Calculated properties

V₂Sr₂O₇ (No. 12)
functional: PBEsol0
calculated Eg: 5.63 eV
measured: V2Sr2O7 (P-1): band gap 2.97 eV (powder, UV-visible absorption edge)

ordered Ag₂SnSe₁.₅S₀.₅Te (No. 1)
functional: hybrid DFT (HSE06)
calculated Eg: 0.93 eV